Benchmark for alpha2-Ti3Ga

### Volume
| source | value | notes |
|---|---|---|
| PET-MAD-S 1.6+D3(BJ) (machine-learned potential) | 15.9 Å³/atom | calculated |
| GGA-PBE | 16.36 Å³/atom | calculated |
| SevenNet-l3i5 (machine-learned potential) | 16.32 Å³/atom | calculated |
| optB88-vdW | 16.1 Å³/atom | calculated |
| AM05 | 15.72 Å³/atom | calculated |
| DFT-LDA | 15.2 Å³/atom | calculated |
| TPSS | 15.9 Å³/atom | calculated |
| GGA-PBEsol | 15.72 Å³/atom | calculated |
| HSE | 16.12 Å³/atom | calculated |
| HSE12s | 16.12 Å³/atom | calculated |
| PET-OMat-S (machine-learned potential) | 16.37 Å³/atom | calculated |
| MACE-MPA-0 (machine-learned potential) | 16.41 Å³/atom | calculated |
| PET-OMAD-S (machine-learned potential) | 15.72 Å³/atom | calculated |
| r²SCAN | 16.16 Å³/atom | calculated |
| experiment | 16.54 Å³/atom | diffraction |

### Lattice constant c
| source | value | notes |
|---|---|---|
| r²SCAN | 4.619 Å | calculated |
| GGA-PBEsol | 4.592 Å | calculated |
| experiment | 4.636 Å | α2, D0_19 |
| experiment | 4.635 Å | D0_19 (Ni3Sn type) |

### Debye temperature
| source | value | notes |
|---|---|---|
| GGA-PBEsol | 416.8 K | calculated |
| PET-OMAD-S (machine-learned potential) | 425.6 K | calculated |
| r²SCAN | 433 K | calculated |
| experiment | 430 K | polycrystal, calorimetric, specific heat |

### Lattice constant a
| source | value | notes |
|---|---|---|
| r²SCAN | 5.685 Å | calculated |
| GGA-PBEsol | 5.62 Å | calculated |
| experiment | 5.76 Å | D0_19 (Ni3Sn type) |